Calculated properties

Calculations on α-TeO2 (P41212) with PBE0 yield a volume of 15.3 Å³ per atom. Experiment gives it a volume of 14.70 Å³/atom (diffraction).